Within EAM (force field), Cu2NiFe (I-4m2) (remark: without LO-TO splitting) is found to have a top zone-centre optical mode of 286 cm-1. Mg2BeHg3Te6 (P3m1) was studied in PET-OMat-S (machine-learned potential) (remark: without LO-TO splitting), where its top zone-centre optical mode equals 452 cm-1. Within PBEsol, Ag3PO4 (I-42m) (remark: without LO-TO splitting) is found to have a top zone-centre optical mode of 945 cm-1. cubic TiC (ε = +1.5% along [001], all other strain components zero) was studied in MEAM (force field) (remark: without LO-TO splitting), where its top zone-centre optical mode equals 708 cm-1. L21 AlCo2Cr (under biaxial strain of +2% in the (001) plane, other dimensions fixed) was studied in r²SCAN (remark: without LO-TO splitting), where its top zone-centre optical mode equals 344 cm-1. Within HSE06, Al3Ru2 (I4/mmm) (uniaxial strain ε = -2% along [100]) (remark: without LO-TO splitting) is found to have a top zone-centre optical mode of 419 cm-1. Within PET-OMat-S (machine-learned potential), BiLi2Rb4Sb (Amm2) (uniaxial strain ε = +3% along [001]) (remark: without LO-TO splitting) is found to have a top zone-centre optical mode of 399 cm-1. Within PBEsol, cubic BN (remark: without LO-TO splitting) is found to have a top zone-centre optical mode of 1047 cm-1. In experiments on BN (F-43m), the highest zone-centre phonon is 1055 cm⁻¹ (zinc blende, UV Raman). Al6RuNiRh4 (I4/mmm) was studied in PBEsol (remark: without LO-TO splitting), where its top zone-centre optical mode equals 398 cm-1. ScTiP2 (R-3m) was studied in HSE06 (remark: without LO-TO splitting), where its top zone-centre optical mode equals 378 cm-1. CaRu2GeAs (I4mm) (+0.5% biaxial strain in the (100) plane) was studied in PET-OMat-S (machine-learned potential) (remark: without LO-TO splitting), where its top zone-centre optical mode equals 275 cm-1. VZrGe (I4/mmm) was studied in PBEsol (remark: without LO-TO splitting), where its top zone-centre optical mode equals 289 cm-1. Within HSE06, PdHf3 (P4/mmm) (remark: without LO-TO splitting) is found to have a top zone-centre optical mode of 149 cm-1. Within LDA, BaCuP (P-6m2) (remark: without LO-TO splitting) is found to have a top zone-centre optical mode of 258 cm-1. In3Al4Sb7 (R3m) was studied in PBEsol (remark: without LO-TO splitting), where its top zone-centre optical mode equals 318 cm-1. Within PBE0-1/3+SOC, Na3H2F (Immm) (remark: without LO-TO splitting) is found to have a top zone-centre optical mode of 863 cm-1. SnZnF6 (R-3) (ε_biax = +3% in the (0001) plane) was studied in r²SCAN (remark: without LO-TO splitting), where its top zone-centre optical mode equals 622 cm-1. WGe (P213) was studied in HSEsol (remark: without LO-TO splitting), where its top zone-centre optical mode equals 308 cm-1. PdAg2Cu (I4/mmm) was studied in PBEsol (remark: without LO-TO splitting), where its top zone-centre optical mode equals 211 cm-1. Pb2Sn2S3Se (Cm) was studied in PBEsol (remark: without LO-TO splitting), where its top zone-centre optical mode equals 211 cm-1. Within MACE-MPA-0 (machine-learned potential), NbZrGe2Sb2 (P4mm) (ε_biax = -1% in the (001) plane) (remark: without LO-TO splitting) is found to have a top zone-centre optical mode of 241 cm-1. Cd3SSe2 (Cmc21) was studied in PBEsol (remark: without LO-TO splitting), where its top zone-centre optical mode equals 275 cm-1. Within r2SCAN+D3(BJ), TiTe2 (P63mc) (ε_biax = +3% in the (0001) plane) (remark: without LO-TO splitting) is found to have a top zone-centre optical mode of 264 cm-1. Within PBEsol, NaBiF4 (I41/amd) (on the lattice of AgBiF4) (remark: without LO-TO splitting) is found to have a top zone-centre optical mode of 412 cm-1. Within HSE06, MoGeSi (Cmmm) (remark: without LO-TO splitting) is found to have a top zone-centre optical mode of 406 cm-1. Within HSE06, AlCu2 (P21/m) (remark: without LO-TO splitting) is found to have a top zone-centre optical mode of 315 cm-1. TaNbFe (Imma) was studied in SG4 (remark: without LO-TO splitting), where its top zone-centre optical mode equals 354 cm-1. IrAsTe (Pmn21) (ε_biax = +1% in the (100) plane) was studied in SevenNet-0 (machine-learned potential) (remark: without LO-TO splitting), where its top zone-centre optical mode equals 209 cm-1. Within PBEsol, ilmenite-type NiMnO3 (ε_biax = -1% in the (0001) plane) (remark: without LO-TO splitting) is found to have a top zone-centre optical mode of 646 cm-1. SnCd4SiO8 (F-43m) was studied in r²SCAN (remark: without LO-TO splitting), where its top zone-centre optical mode equals 767 cm-1. Ag2O3 (Fdd2) (ε = +3% along [001], all other strain components zero) was studied in HSE06 (remark: without LO-TO splitting), where its top zone-centre optical mode equals 597 cm-1. Within r²SCAN, Au2RbCsTe2Se4 (C2) (uniaxial strain ε = -0.5% along [100]) (remark: without LO-TO splitting) is found to have a top zone-centre optical mode of 232 cm-1.